Simulation summary

MgCo₂S₄ in Fd3̄m, no. 227 | DFT-PBEsol | a-axis lattice constant 9.664 Å
Ge4S2TeSe in Pm | rVV10 | a-axis lattice constant 4.590 Å | unit-cell edge length b 3.923 Å | lattice constant c 11.12 Å
GeSb₂S₂Te₂, two-dimensional crystal | DFT-PBEsol | calculated energy separation between the highest filled and lowest empty states 0.121 eV
rock-salt PbSe in Fm3̄m, no. 225 | DFT-PBEsol | calculated band-gap energy 0.38 eV [lab value: band gap = 0.27 eV (powder, diffuse reflectance)]